Q: What does MS2 give for Nb2MoPt (Fm-3m)?
A: The average volume per atom is 16.6 Å^3/atom.

Task: estimate the r²SCAN+D3(BJ)-ATM result for Cu₂CdGeTe₄ (I4̄2m, No. 121) (+1.6% uniaxial strain along [001]).
Answer: average volume per atom 28.4 Å^3/atom

Task: estimate the rVV10 result for As4S5 (P21/m).
Answer: average volume per atom 25.5 Å^3/atom
Experimentally, it has a volume of 25.16 Å³/atom (diffraction).

Q: What does DFT-LDA give for Pt₃Ag₂ (C2/m, No. 12)?
A: The average volume per atom is 15.2 Å^3/atom.